Calculated properties

Formula, Symmetry, Method, Remark, Result, measured
Ba2 Cr2 Cs1 F11, "I4/mmm, tetragonal", r2SCAN+U, -, maximum local magnetic moment 2.39 μ_B; volume magnetization μ_0M 0.00 T; energetic preference for ferromagnetism over the lowest-lying alternative ordering -10 meV per magnetic atom, -
SrBiFeTiO6, R3, r2SCAN+U, -, maximum local magnetic moment 3.97 μ_B; volume magnetization μ_0M 0.00 T; energetic preference for ferromagnetism over the lowest-lying alternative ordering -13 meV per magnetic atom, -
Ga3 Hf5, "P63/mcm, hexagonal", r2SCAN meta-GGA, the magnetic order is undecided, maximum local magnetic moment 0.14 μ_B; volume magnetization μ_0M 0.05 T; absolute spin polarisation at the Fermi level 1 %; energetic preference for ferromagnetism over the lowest-lying alternative ordering 2 meV per magnetic atom, -
niobium diselenide, "Pmmn, orthorhombic", r2SCAN+rVV10, -, maximum local magnetic moment 0.50 μ_B; volume magnetization μ_0M 0.01 T; absolute spin polarisation at the Fermi level 18 %; energetic preference for ferromagnetism over the lowest-lying alternative ordering -4 meV per magnetic atom, -
URuGa, P-62m, DFT (PBEsol), -, maximum local magnetic moment 1.29 μ_B; volume magnetization μ_0M 0.32 T; absolute spin polarisation at the Fermi level 53 %; energetic preference for ferromagnetism over the lowest-lying alternative ordering 22 meV per magnetic atom, -
Mg1 O4 Pu1, "Cmmm, orthorhombic", r2SCAN meta-GGA, -, maximum local magnetic moment 1.95 μ_B; volume magnetization μ_0M 0.00 T; energetic preference for ferromagnetism over the lowest-lying alternative ordering -3 meV per magnetic atom, -
Ce1 O1 Si1, "Cmcm, orthorhombic", r2SCAN meta-GGA, -, maximum local magnetic moment 0.48 μ_B; volume magnetization μ_0M 0.00 T; absolute spin polarisation at the Fermi level 0.00 %; energetic preference for ferromagnetism over the lowest-lying alternative ordering -9 meV per magnetic atom, -
YMnGe, Pnma, r2SCAN meta-GGA, -, maximum local magnetic moment 3.85 μ_B; volume magnetization μ_0M 0.00 T; absolute spin polarisation at the Fermi level 0.00 %; energetic preference for ferromagnetism over the lowest-lying alternative ordering -73 meV per magnetic atom, -
As24 Mo1 Sb7 Te48, "Cm, monoclinic", r2SCAN+rVV10, the magnetic order is undecided, maximum local magnetic moment 2.11 μ_B; volume magnetization μ_0M 0.01 T; energetic preference for ferromagnetism over the lowest-lying alternative ordering 0.0 meV per magnetic atom, -
dicalcium ruthenate, "P21/c, monoclinic", r2SCAN meta-GGA, -, maximum local magnetic moment 1.12 μ_B; volume magnetization μ_0M 0.27 T; absolute spin polarisation at the Fermi level 100 %; energetic preference for ferromagnetism over the lowest-lying alternative ordering 6 meV per magnetic atom, "Ca2RuO4 (Pbca): ordered moment = 1.3 μB (for Ru, by neutron diffraction, on a powder)"
O48 Sc7 Sr16 W8 Zr1, "P1, triclinic", r2SCAN+U, the magnetic order is undecided, maximum local magnetic moment 0.87 μ_B; volume magnetization μ_0M 0.06 T; energetic preference for ferromagnetism over the lowest-lying alternative ordering -3 meV per magnetic atom, -
orthorhombic lanthanum titanium trioxide, "Pnma, orthorhombic", r2SCAN+rVV10, -, maximum local magnetic moment 0.54 μ_B; volume magnetization μ_0M 0.00 T; absolute spin polarisation at the Fermi level 0.00 %; energetic preference for ferromagnetism over the lowest-lying alternative ordering -14 meV per magnetic atom, "ordered moment = 0.45 μB (orthorhombic distorted perovskite, for Ti); LaTiO3 (phase not stated): saturation moment per atom = 0.0014 μB (4.2 K, weak ferromagnet)"
Ti3GeN, Pm-3m, r2SCAN meta-GGA, -, maximum local magnetic moment 0.56 μ_B; volume magnetization μ_0M 0.48 T; absolute spin polarisation at the Fermi level 38 %; energetic preference for ferromagnetism over the lowest-lying alternative ordering 21 meV per magnetic atom, -
Ga1 Ni2 O4, "Fd-3m, cubic", r2SCAN meta-GGA, -, maximum local magnetic moment 1.34 μ_B; volume magnetization μ_0M 0.51 T; absolute spin polarisation at the Fermi level 100 %; energetic preference for ferromagnetism over the lowest-lying alternative ordering 10 meV per magnetic atom, -
Al2 Ce1 Ga2, "I4/mmm, tetragonal", r2SCAN meta-GGA, the magnetic order is undecided, maximum local magnetic moment 1.04 μ_B; volume magnetization μ_0M 0.14 T; absolute spin polarisation at the Fermi level 6 %; energetic preference for ferromagnetism over the lowest-lying alternative ordering 2 meV per magnetic atom, ordered moment = 1.2 μB (for Ce)
B2 Co2 Gd1, "I4/mmm, tetragonal", r2SCAN meta-GGA, the magnetic order is undecided, maximum local magnetic moment 7.06 μ_B; volume magnetization μ_0M 1.37 T; absolute spin polarisation at the Fermi level 7 %; energetic preference for ferromagnetism over the lowest-lying alternative ordering 4 meV per magnetic atom, saturation moment per atom = 1.28 μB
Y3MnAu5, R-3, r2SCAN+rVV10, the magnetic order is undecided, maximum local magnetic moment 4.19 μ_B; volume magnetization μ_0M 0.26 T; absolute spin polarisation at the Fermi level 7 %; energetic preference for ferromagnetism over the lowest-lying alternative ordering -5 meV per magnetic atom, -
Ir2 Mg3 O9, "R-3c, rhombohedral", r2SCAN meta-GGA, -, maximum local magnetic moment 0.92 μ_B; volume magnetization μ_0M 0.00 T; energetic preference for ferromagnetism over the lowest-lying alternative ordering -91 meV per magnetic atom, -
Mg1 O3 V1, "P-1, triclinic", r2SCAN+U, -, maximum local magnetic moment 0.74 μ_B; volume magnetization μ_0M 0.00 T, -
La1 O10 Sr3 V3, "P4/mmm, tetragonal", r2SCAN meta-GGA, the magnetic order is undecided, maximum local magnetic moment 1.10 μ_B; volume magnetization μ_0M 0.01 T; absolute spin polarisation at the Fermi level 6 %; energetic preference for ferromagnetism over the lowest-lying alternative ordering -18 meV per magnetic atom, -
C15 GdNi2, -, BEEF-vdW, the magnetic order is undecided, maximum local magnetic moment 6.95 μ_B; volume magnetization μ_0M 0.00 T; absolute spin polarisation at the Fermi level 0.00 %; energetic preference for ferromagnetism over the lowest-lying alternative ordering -3 meV per magnetic atom, "saturation magnetisation = 1.696 T (MgCu2 type, 0 K)"
Al8 Cr4 La1, "I4/mmm, tetragonal", r2SCAN meta-GGA, -, maximum local magnetic moment 3.02 μ_B; volume magnetization μ_0M 0.00 T; absolute spin polarisation at the Fermi level 0.00 %; energetic preference for ferromagnetism over the lowest-lying alternative ordering -403 meV per magnetic atom, -
ScFe2SiC, Cmcm, r2SCAN meta-GGA, -, maximum local magnetic moment 1.62 μ_B; volume magnetization μ_0M 0.00 T; absolute spin polarisation at the Fermi level 0.00 %; energetic preference for ferromagnetism over the lowest-lying alternative ordering -81 meV per magnetic atom, -
F24 Mn16 O3 Se1, "I222, orthorhombic", r2SCAN+U, -, maximum local magnetic moment 4.22 μ_B; volume magnetization μ_0M 0.00 T; energetic preference for ferromagnetism over the lowest-lying alternative ordering -22 meV per magnetic atom, -